Computed values

[LDA (VWN)] FeAs2 (Pnnm, #58), [100] axis strained uniaxially by +3%: calculated minimum direct energy gap = 0.448 eV
[PET-OMAD-S (machine-learned potential)] MoSi2-type Hf2Cu (I4/mmm): VRH shear modulus G = 45.94 GPa, aggregate Young's modulus Y (VRH) = 121.4 GPa, C11 = 165.9 GPa, C12 = 71.91 GPa, C13 = 98.69 GPa, C33 = 148.5 GPa
[DFT-PBEsol] B2 CoAl: density of states N(E) averaged over approximately EF ± 0.2 eV = 0.402 states/eV per atom
[DFT-r2SCAN] alpha-rhombohedral B, (10-10)-plane biaxial strain: -0.8% (remark: doubtful): electron band mass = 0.70 m_e; vs experiment: unstrained B (β-rhombohedral, R-3m): electron mass = 4.5 m_e
[DFT-PBE] Ta (Im-3m), +1.5% biaxial strain in the (001) plane, other dimensions held: bulk resistivity × MFP, basal plane = 4.487 10⁻¹⁶ Ω m², c-axis resistivity–mean free path product = 4.315 10⁻¹⁶ Ω m², strain energy = 10.28 meV atom⁻¹, average in-plane stress (σxx + σyy)/2 (tensile > 0) = 5.928 GPa
[DFT-PBE] Rh (Fm-3m): density of states N(E) averaged over approximately EF ± 0.4 eV = 1.478 states/eV per atom
[DFT-PBEsol] zinc-blende ZnSe (F-43m), +2.25% biaxial strain in the (001) plane, other dimensions held: avg. NN distance rNN = 2.475 angstrom, shortest Se–neighbor distance in the first coordination shell = 2.475 angstrom, longest center-to-vertex distance in the Se coordination polyhedron = 2.475 angstrom
[Tersoff (force field)] 2H-SiC (P6_3mc, #186), (10-10)-plane biaxial strain: +3%: cell volume per atom = 10.9 Å^3/atom; vs experiment: unstrained SiC (P63mc): volume = 10.34 Å³/atom (diffraction)